First-principles data

| formula | symmetry | case | experiment | method | remark | total magnetic moment per atom [Bohr magnetons per atom] |
|---|---|---|---|---|---|---|
| C₃₀H₁₆N₉ | P-1 | - | - | HSE06+D3(BJ) | - | 0.02 |
| FeV3P4 | Pm | - | - | GGA-PBEsol | - | 0.08 |
| La₂RuScSe₆ | Fm-3m | external pressure of 1 GPa | - | HSEsol | doubtful | 0.10 |
| Ba₃CoNb₂O₉ | P-3m1 | +6.75% shear deformation between [0001] and [11-20] | unstrained Ba3CoNb2O9 (P-3m1): saturation moment per atom = 0.1 μB (powder, in a saturating field, 0.5 K, SQUID magnetometry) | GAM | - | 0.20 |